Task: estimate the PET-OMAD-S (machine-learned potential) result for tetragonal Ca2Pd3AgGa4 (space group No. 115) (+0.5% equibiaxial strain in (001)).
Answer: volume per atom 18.8 Å3/atom

Task: estimate the PET-OMAD-S (machine-learned potential) result for orthorhombic Ba2WO5 (space group No. 62) (+1% equibiaxial strain in (001)).
Answer: volume per atom 15.3 Å3/atom

Task: estimate the PBEsol result for C4H7BrINSe2 (space group Cc).
Answer: volume per atom 14.8 Å3/atom

Q: What does PBEsol give for LaNiSb (space group P63/mmc) (+3.6% biaxial strain in the (10-10) plane)?
A: The volume per atom is 23.7 Å3/atom.

Task: estimate the r2SCAN result for orthorhombic MnPt (platinum manganese) (space group No. 38) (remark: not the ground state).
Answer: volume per atom 15.3 Å3/atom
When MnPt (P4/mmm) is measured, the volume is 14.66 Å³/atom (diffraction).

Task: estimate the r2SCAN result for Bi2S2Te (space group Immm).
Answer: volume per atom 32.7 Å3/atom

Task: estimate the PET-OMat-S (machine-learned potential) result for BaPtGe (space group P213) (-2% biaxial strain in the (001) plane).
Answer: volume per atom 26.7 Å3/atom
In experiments on unstrained BaPtGe (P213), the volume is 25.59 Å³/atom (diffraction).

Task: estimate the r2SCAN result for monoclinic Lu2OS2 (space group No. 14) (at 2.5 GPa).
Answer: volume per atom 17.8 Å3/atom

Q: What does PBEsol give for rhombohedral Pb3Si13 (space group No. 160) (at 4 GPa)?
A: The volume per atom is 21.9 Å3/atom.

Q: What does r2SCAN give for rhombohedral Nb2Ta5 (space group No. 166)?
A: The volume per atom is 18.1 Å3/atom.

Task: estimate the r2SCAN result for monoclinic MgCo2O3 (space group No. 12).
Answer: volume per atom 9.3 Å3/atom

Q: What does MACE-MPA-0 (machine-learned potential) give for tetragonal TiNiCu2 (space group No. 129)?
A: The volume per atom is 12.9 Å3/atom.

Q: What does r²SCAN+D4 give for Sb4N6O (space group Pnnm)?
A: The volume per atom is 21.1 Å3/atom.

Task: estimate the PBEsol result for trigonal V3Mo2Cr4 (space group No. 164) (at 15 GPa).
Answer: volume per atom 12.0 Å3/atom

Task: estimate the PBEsol result for trigonal PbZn7O8 (space group No. 156).
Answer: volume per atom 12.7 Å3/atom

Task: estimate the PBEsol result for tetragonal Ti2MoNi (space group No. 123).
Answer: volume per atom 14.2 Å3/atom

Task: estimate the PBEsol result for rhombohedral La2VNiO6 (space group No. 148) (-1% equibiaxial strain in (0001)) (remark: not the ground state).
Answer: volume per atom 11.4 Å3/atom

Task: estimate the r2SCAN result for monoclinic MgSnP2O8 (space group No. 12) (-0.5% equibiaxial strain in (010)).
Answer: volume per atom 11.2 Å3/atom

Q: What does vdW-DF-cx give for tetragonal NaAlSi (space group No. 129) (+2% equibiaxial strain in (001))?
A: The volume per atom is 21.5 Å3/atom.
Measurements on unstrained NaAlSi (P4/nmm) find a volume of 21.03 Å³/atom (diffraction).

Q: What does PET-OMat-S (machine-learned potential) give for trigonal FeCoSi (space group No. 156) (-1% equibiaxial strain in (11-20))?
A: The volume per atom is 10.8 Å3/atom.

Task: estimate the PET-MAD-S 1.6+D3(BJ) (machine-learned potential) result for triclinic InSeCl7 (space group No. 1).
Answer: volume per atom 28.5 Å3/atom

Task: estimate the rVV10 result for monoclinic ordered InSe1.25S0.75 (space group No. 8) (33% unlike-species pairs, Cm ordering).
Answer: volume per atom 25.7 Å3/atom

Q: What does r2SCAN give for tetragonal HfZr4In (space group No. 123)?
A: The volume per atom is 22.9 Å3/atom.

Q: What does r2SCAN give for cubic Ni2AgPb (space group No. 225)?
A: The volume per atom is 15.2 Å3/atom.